Computed values

We ran PBE+D3(BJ) on Al4Te2SeS [P3m1] and found that its average volume per atom is 26.5 Å³ per atom.
We ran r²SCAN on V5B2Si [I4/mcm] (+1% uniaxial strain along [110]) and found that its average volume per atom is 11.1 Å³ per atom. Measurements on unstrained V5B2Si (I4/mcm) find a volume of 11.38 Å³/atom (diffraction).
When Sn2Si3Ge5 [I-4m2] is calculated with SCAN (remark: doubtful: it includes the strain energy of another functional's geometry), the enthalpy of formation is 0.08 eV atom⁻¹.
We ran GGA-PBEsol on Cs5Sr2Bi3 [I4/mmm] and found that its C44 is 7.11 GPa, its Poisson's ratio (Voigt–Reuss–Hill average) is 0.256, its longitudinal wave velocity of the polycrystalline aggregate is 2.201 km/s, its aggregate shear-wave velocity V_S is 1.261 km/s and its elastic Debye temperature θ_D is 112.4 K.
We ran GGA-PBE on ScInN2 [P3m1] and found that its Hill shear modulus is 47.92 GPa, its Young's modulus (Voigt–Reuss–Hill average) is 128.0 GPa, its C11 is 211.4 GPa, its C12 is 109.9 GPa and its C13 is 93.99 GPa.
When MnN [Fm-3m] is calculated with r²SCAN (remark: not the ground state), the net magnetization is 1.67 μB/atom.
When AuAgSn2In2 [P-6m2] is calculated with PET-OMat-S (machine-learned potential), the enthalpy of formation is 0.00 eV atom⁻¹.
When Ta2NbN3 [P-62m] (-1% biaxial strain in the (0001) plane) is calculated with GGA-PBEsol, the electronic density of states near the Fermi level (within about 0.4 eV) is 0.076 states/eV per atom, the strain energy is 5.510 meV per atom and the mean biaxial stress (tension positive) is -8.446 GPa.
We ran LDA on Sn5S4Se [I4/mmm] and found that its density is 5.620 g/cm3, its mean nearest-neighbour distance is 2.839 Å, its lattice parameter a is 4.061 Å, its c-axis lattice parameter is 28.70 Å and its mean distance d_avg of the 6 nearest atoms from the Sn site is 2.871 Å.
We ran GGA-PBE on Pb2AlTaO6 [P4/mmm] (remark: doubtful) and found that its m_e* is 0.44 m_e.
When SrHgPI [Pmm2] is calculated with MACE-MPA-0 (machine-learned potential), the softest optical mode frequency at q = 0 (negative if unstable) is 35.36 cm⁻¹.
We ran LDA on hexagonal Mg2Ni [P6222] (-1% uniaxial strain along [0001]) and found that its strain averaged over the two transverse directions is 0.232 %.
We ran Stillinger-Weber (force field) on Cd3SSeTe [P3m1] and found that its C44 is 26.49 GPa, its Poisson's ratio (Voigt–Reuss–Hill average) is 0.268, its longitudinal wave velocity of the polycrystalline aggregate is 3.947 km/s, its aggregate shear-wave velocity V_S is 2.223 km/s and its elastic Debye temperature θ_D is 240.7 K.
When L12 TiCo3 [Pm-3m] is calculated with EAM (force field) (remark: without LO-TO splitting), the ω_max(Γ) is 328 cm⁻¹.
When Y2ScAlN4 [R3m] is calculated with HSE03, the theoretical energy gap is 0.99 eV.
We ran GGA-PBEsol on CoCuAl3 [P3m1] (+1% biaxial strain in the (11-20) plane) and found that its ε_⊥ (normal to the (11-20) plane) is -0.596 %.